DFT results

cubic MnV2O4 by r2SCAN+D3 (remark: D3 may have made this false) → single-crystal elastic constant C33 219 GPa, single-crystal elastic constant C44 64.9 GPa, single-crystal elastic constant C66 64.9 GPa
RbTi2(PO4)3 (#167) by r2SCAN+D3 → single-crystal elastic constant C33 244 GPa, single-crystal elastic constant C44 87.1 GPa, single-crystal elastic constant C66 52.3 GPa
mullite-type PbAlO(BO3) by revPBE+D3 → single-crystal elastic constant C33 153 GPa, single-crystal elastic constant C44 88.9 GPa, single-crystal elastic constant C66 55.6 GPa
fcc iridium (#225) by vdW-DF-cx → single-crystal elastic constant C33 634 GPa, single-crystal elastic constant C44 279 GPa, single-crystal elastic constant C66 279 GPa [measured: C44 270 GPa (0 K)]